DFT results

| compound | symmetry | case | theory | remark | result | experiment |
|---|---|---|---|---|---|---|
| rhombohedral Y$_{8}$SbTe$_{4}$Se$_{3}$ | R-3m, no. 166 | - | r2SCAN meta-GGA | - | density of states within about 0.4 eV of the Fermi level 0.433 states/eV per atom | - |
| tetragonal silver cadmium gallium oxide (AgCd$_{2}$GaO$_{4}$) | I-42m, no. 121 | - | r2SCAN meta-GGA | doubtful: the average over energy may be far from the value at the Fermi level itself, and can even change the other way | density of states within about 0.4 eV of the Fermi level 0.236 states/eV per atom | - |
| orthorhombic intermetallic LaAgZn$_{2}$ | Pnma, no. 62 | - | BEEF-vdW | - | density of states within about 0.4 eV of the Fermi level 0.722 states/eV per atom | - |
| Sr2Au2Sb | C2/m | neutral Au interstitial, 30-atom cell | DFT-LDA | - | density of states within about 0.4 eV of the Fermi level 0.383 states/eV per atom | - |
| orthorhombic intermetallic Mg$_{6}$CuGa | Amm2, no. 38 | lithium at the magnesium position (site 2 of 4), substituted fraction x = 1/24 | r2SCAN meta-GGA | - | lattice constant a 4.750 Å; change in volume per atom -0.319 % | - |
| rhombohedral SnPbSi$_{4}$CGe$_{5}$ | R3, no. 146 | - | vdW-DF-cx | - | theoretical band gap 0.0 eV | - |
| tetragonal barium copper arsenide (BaCuAs) | I4$_{1}$md, no. 109 | (110) slab, slab thickness = 6.2 Å | HSE06 hybrid DFT | - | theoretical smallest direct gap 1.271 eV | - |
| Na2PtI6 | R-3 | sheet, 2 layers | rev-vdW-DF2 | - | ionization potential 6.4 eV | - |
| tetragonal intermetallic Ir$_{4}$CuGa$_{3}$ | I4/mmm, no. 139 | (100) slab, slab thickness = 8.5 Å | HSE06 hybrid DFT | - | theoretical band gap 0.0 eV | - |
| In4P3As | R3m | (11-20) surface, 10.5 Å film | PBEsol+D3(BJ) | - | ionization potential 5.0 eV | - |
| In3Al2PAs4 | Imm2 | - | r2SCAN meta-GGA | - | hole mass (harmonic mean over directions) 0.174 m_e | - |
| orthorhombic platinum tin telluride (PtSnTe) | Pca2$_{1}$, no. 29 | (100) slab, slab thickness = 6.5 Å | r2SCAN+SOC | - | density of states within about 0.2 eV of the Fermi level 0.229 states/eV per atom | - |
| monoclinic intermetallic Pd$_{5}$Cu$_{7}$ | C2/m, no. 12 | - | optPBE-vdW | doubtful: it includes the strain energy of another functional's geometry | formation energy -0.1 eV/atom | - |
| monoclinic Sb$_{2}$SeTe$_{2}$ | C2/m, no. 12 | - | rev-vdW-DF2 | - | volume 31 Å³/atom | Sb2SeTe2 (R-3m): volume = 30.32 Å³/atom (302 K, diffraction) |
| MgCoCuO3 | Pmn21 | - | r2SCAN meta-GGA | - | density of states within about 0.4 eV of the Fermi level 0.370 states/eV per atom; largest spin moment on one atom 2.643 μB | - |
| SnGeO4 | Pmmm | (001) surface, 9.8 Å film | HSE06 hybrid DFT | - | surface energy 1.1 J/m2 | - |